FeIrBr6 [#163]; r2SCAN+U+rVV10; atomic volume 26.6 Å3/atom
η2-CuAl [C2/m]; DFT-r2SCAN; atomic volume 13.7 Å3/atom [measured: volume = 14.03 Å³/atom (diffraction)]
Mg2VO3 [#164]; DFT-r2SCAN; atomic volume 9.4 Å3/atom
Sc2GaC [P63/mmc]; DFT-r2SCAN; atomic volume 17.3 Å3/atom
CsPbI3 [#148]; r2SCAN+rVV10; atomic volume 49.9 Å3/atom [measured: CsPbI3 (Pnma): volume = 44.39 Å³/atom (293 K, diffraction)]
LaThPSe3 [#11]; r2SCAN+rVV10; atomic volume 24.6 Å3/atom
Ba2Mn2NiSb4 [#99]; DFT-r2SCAN; atomic volume 27.3 Å3/atom
SnGeI4F4 [#65]; r2SCAN+rVV10; atomic volume 26.9 Å3/atom
MoPO4 [#62]; r2SCAN+U; atomic volume 12.1 Å3/atom
layered Li2MnO3 [C2/m]; DFT-r2SCAN; atomic volume 8.2 Å3/atom [measured: volume = 8.24 Å³/atom (diffraction)]
AlAsO4 [Cmmm]; DFT-PBE; atomic volume 9.3 Å3/atom [measured: AlAsO4 (P3121): volume = 13.66 Å³/atom (diffraction)]
CaNiRu2B2 [#74]; DFT-r2SCAN; atomic volume 12.4 Å3/atom
Ra2BiPaO6 [#148]; DFT-HSE06; atomic volume 17.9 Å3/atom
Ca4U2O9 [#165]; DFT-r2SCAN; atomic volume 14.9 Å3/atom
Na2SnS3 [#12]; DFT-PBE; atomic volume 21.9 Å3/atom
KTlI2 [P-6m2]; DFT-r2SCAN; atomic volume 55.0 Å3/atom